Computed values

[GGA-PBEsol] Na2SeS [P63mc], +1.6% biaxial strain in the (10-10) plane: volume = 23.6 Å³ per atom
[GGA-PBEsol] pyrite-type PdS2 [Pa-3], pressure: 4 GPa: volume = 16.2 Å³ per atom; vs measured: PdS2 (Pbca) at ambient pressure: volume 18.99 Å³/atom (diffraction)
[HSE06] La3Ga5SnO14 [P321], biaxially strained by -3% in the (0001) plane: volume = 12.8 Å³ per atom; vs measured: unstrained La3Ga5SnO14 (P321): volume 13.19 Å³/atom (diffraction)
[r2SCAN+D3(BJ)] Kr [Fm-3m]: volume = 45.5 Å³ per atom
[PET-OMAD-S (machine-learned potential)] Nb2MoO8 [C2/m]: volume = 13.8 Å³ per atom
[rVV10] V2Pt2Se5Te3 [P3m1]: volume = 23.8 Å³ per atom
[r2SCAN+rVV10] SnZr3Se6Te2 [P3m1], pressure: 4.5 GPa: volume = 24.6 Å³ per atom
[PET-OMAD-S (machine-learned potential)] Li3Zn [Fm-3m]: volume = 15.8 Å³ per atom
[GGA-PBEsol] CsCuC2 [P42/mmc]: volume = 27.4 Å³ per atom
[LDA] Li4AuCu3 [Pmm2]: volume = 13.0 Å³ per atom
[MACE-MPA-0 (machine-learned potential)] Mn6CAs2 [P-31m], pressure: 10 GPa: volume = 11.4 Å³ per atom
[rVV10] C10H24P2O4 [C2/m], -1% uniaxial strain along [001]: volume = 9.3 Å³ per atom
[r2SCAN+D3(BJ)] C10H16N2O3S4 [C2/c]: volume = 10.2 Å³ per atom; vs measured: volume 11.05 Å³/atom (300 K, diffraction)
[TPSS] VMo3 [Fm-3m]: volume = 15.0 Å³ per atom
[PET-OMat-S (machine-learned potential)] Al7P2AsSb4 [R3m]: volume = 26.4 Å³ per atom
[Stillinger-Weber (force field)] Hg3Zn2S5 [R3m]: volume = 22.9 Å³ per atom
[MACE-MPA-0 (machine-learned potential)] TiAlMo5 [Fmm2]: volume = 15.7 Å³ per atom
[GGA-PBEsol] CrAsS2 [C2/m] (remark: doubtful: it relaxed to a cell whose proportions differ from the given one's by over 8%): volume = 18.2 Å³ per atom
[GGA-PBEsol] Li3AgLu4S8 [P-3m1]: volume = 19.2 Å³ per atom
[r²SCAN] PdGe2 [Cmce], +1.5% uniaxial strain parallel to [001]: volume = 17.5 Å³ per atom
[r²SCAN] Y3ScPt4Ag4 [Cm], +3.6% uniaxial strain along [100]: volume = 19.9 Å³ per atom
[r2SCAN+D3(BJ)] MoF6 [P-31m] (remark: doubtful: two programs disagree under rev-vdW-DF2): volume = 13.6 Å³ per atom; vs measured: MoF6 (Pnma): volume 14.16 Å³/atom (diffraction)
[vdW-DF2] Cs2U2O7 [C2/m], +1.5% biaxial strain in the (001) plane: volume = 21.6 Å³ per atom
[r²SCAN] Pt2CoNi9 [P4/mmm]: volume = 11.5 Å³ per atom
[PET-MAD-S 1.6+D3(BJ) (machine-learned potential)] Ne [P63/mmc]: volume = 16.8 Å³ per atom
[r²SCAN] TiNiCu2 [P21/m], biaxially strained by -0.5% in the (001) plane: volume = 12.3 Å³ per atom
[r2SCAN+D3(BJ)] C20H16Br4InS8Se8 [P-1], pressure: 2 GPa: volume = 14.3 Å³ per atom
[vdW-DF] HfNb2WC3 [R3m]: volume = 12.9 Å³ per atom
[PET-OMat-S (machine-learned potential)] SrCaMgSi7 [P-4m2]: volume = 20.1 Å³ per atom
[rigid-ion Morse (force field)] BaAl2SnO6 [P4/mmm], pressure: 12 GPa: volume = 10.2 Å³ per atom
[PET-OMat-S (machine-learned potential)] Pt3Ni7 [Amm2]: volume = 12.4 Å³ per atom
[PET-OMat-S (machine-learned potential)] M-type LuTaO4, biaxially strained by -0.5% in the (001) plane: volume = 11.9 Å³ per atom; vs measured: unstrained LuTaO4 (P2/c): volume 11.92 Å³/atom (diffraction)